## cubic Ca₂Nb₂O₇ (calcium pyroniobate) (space group #227)
GW (G0W0@r2SCAN) results
theoretical energy band gap: 3.62 eV
experiment: Ca2Nb2O7 (phase not stated): band gap 4.3 eV (powder)

## tetragonal SrAuGa₆ (space group #123)
r2SCAN meta-GGA results
theoretical energy band gap: 0.00 eV

## C4H5N3O5 (space group Cmc21)
HSE06 hybrid DFT results
theoretical energy band gap: 3.71 eV

## rhombohedral K₃CaIrO₆ (space group #167)
HSE06 hybrid DFT results
theoretical energy band gap: 0.89 eV

## orthorhombic Au₈Ga₃ (space group #65)
r2SCAN meta-GGA results
theoretical energy band gap: 0.00 eV

## monoclinic Cs₂RbKV₂O₇ (space group #12)
HSE06 hybrid DFT results
theoretical energy band gap: 5.08 eV

## trigonal GdErO₂Se (space group #156)
r2SCAN meta-GGA results
remark: 4f levels left out
theoretical energy band gap: 2.50 eV

## monoclinic CaY₂RhO₆ (space group #14)
HSE06 hybrid DFT results
theoretical energy band gap: 1.57 eV

## tetragonal Au₂PtAl (space group #99)
r2SCAN meta-GGA results
theoretical energy band gap: 0.00 eV

## monoclinic NaNiF₄ (space group #14)
HSE06 hybrid DFT results
theoretical energy band gap: 3.24 eV

## monoclinic Sr₂Ti₆O₁₃ (space group #12)
HSE06 hybrid DFT results
theoretical energy band gap: 1.39 eV

## rhombohedral RaSrTe₂ (space group #166)
HSE06 hybrid DFT results
theoretical energy band gap: 2.43 eV

## triclinic Rb₂IClF₆ (space group #1)
HSE06 hybrid DFT results
theoretical energy band gap: 4.67 eV

## rhombohedral KCa₃SbO₆ (space group #167)
HSE06 hybrid DFT results
theoretical energy band gap: 4.80 eV

## herzenbergite (tin monosulfide)
GW (G0W0@r2SCAN) results
theoretical energy band gap: 1.38 eV
experiment: band gap 1.15 eV (orthorhombic layered, 80 K, optical absorption)

## defect chalcopyrite zinc aluminum selenide
HSE06 hybrid DFT results
theoretical energy band gap: 3.30 eV
experiment: band gap 3.52 eV (13 K, optical energy gap)

## tetragonal CsSbCl₄F₂ (space group #84)
HSE06 hybrid DFT results
theoretical energy band gap: 3.70 eV

## monoclinic TlCdMnCl₅ (space group #15)
HSE06 hybrid DFT results
theoretical energy band gap: 4.60 eV

## rhombohedral YBi₂ScO₆ (space group #146)
HSE06 hybrid DFT results
theoretical energy band gap: 4.25 eV

## triclinic C₁₂H₁₂ClNO₃ (space group #2)
HSE06 hybrid DFT results
theoretical energy band gap: 3.51 eV

## trigonal CaPbMnBr₆ (space group #163)
HSE06 hybrid DFT results
theoretical energy band gap: 4.08 eV

## monoclinic Sr₄Pd₄Si₃ (space group #15)
r2SCAN meta-GGA results
theoretical energy band gap: 0.00 eV

## monoclinic CoMnS₄ (space group #14)
HSE06 hybrid DFT results
theoretical energy band gap: 0.36 eV

## tetragonal MgZrTi₂ (space group #99)
r2SCAN meta-GGA results
theoretical energy band gap: 0.00 eV

## tetragonal TiRhIrSn (space group #119)
r2SCAN meta-GGA results
theoretical energy band gap: 0.00 eV

## rhombohedral MgZr(SO₄)₃ (space group #161)
r2SCAN meta-GGA results
theoretical energy band gap: 4.77 eV

## monoclinic K₂HfSnTe₄ (space group #10)
HSE06 hybrid DFT results
theoretical energy band gap: 0.37 eV

## Y2ScAg (space group P4/mmm)
r2SCAN meta-GGA results
theoretical energy band gap: 0.00 eV

## monoclinic OsBrCl₆ (space group #15)
r2SCAN+rVV10 results
theoretical energy band gap: 0.81 eV

## monoclinic VSbTe₄ (space group #12)
r2SCAN+rVV10 results
theoretical energy band gap: 0.00 eV

## Cs2KAg2Br7 (space group I4/mmm)
HSE06 hybrid DFT results
theoretical energy band gap: 0.00 eV

## trigonal LaMg₂MnH₈ (space group #164)
HSE06 hybrid DFT results
theoretical energy band gap: 2.07 eV